1. platinum silver fluoride PtAgF4 [Fmmm], iridium dopant on a platinum site, 1 in 4: SOGGA density of states within about 0.4 eV of the Fermi energy 0.921 states/eV per atom, spin polarization near the Fermi level -12.39 %, cell spin magnetic moment 2.325 μB, maximum local spin moment 1.676 μB
2. yttrium vanadium oxide Y2VO5 [C2/c], indium dopant on a vanadium site, 1 in 4: HISS calculated largest eigenvalue gap in the neighborhood of the Fermi level 3.457 eV, calculated energy of the lowest unoccupied state relative to the highest occupied state 3.457 eV, cell spin magnetic moment 2 μB, maximum local spin moment 0.783 μB
3. zirconium niobium tungsten carbide Zr2Nb2WC5 [Cm], neutral carbon vacancy defect (site 2 of 5), 30-atom cell: r²SCAN mean outward displacement of first-shell atoms from the defect site 0.121 Å, maximum host-atom displacement 0.172 Å
4. (11-20)-oriented intermetallic Mo2Ru3Ni surface [P3m1], 8.1 Å film: r²SCAN density of states within about 0.2 eV of the Fermi energy 1.113 states/eV per atom
5. YAlO2S [P4mm], neutral O vacancy, 40-atom cell: sX-LDA (remark: doubtful) calculated largest eigenvalue gap in the neighborhood of the Fermi level 2.073 eV
6. intermetallic Zr3Rh2AuAl3 [P-62m]: MS-B86bl (remark: doubtful: it includes the strain energy of another functional's geometry) formation energy -0.8 eV/atom
7. (010)-oriented intermetallic CaMg5Cu2 surface [Immm], 8.2 Å film: GGA-PBEsol workfunction 3.3 eV
8. scandia (Sc2O3) [R-3c]: revTPSS mean atomic volume 12 Å^3/atom; vs observed: Sc2O3 (Ia-3): volume 11.80 Å³/atom (diffraction)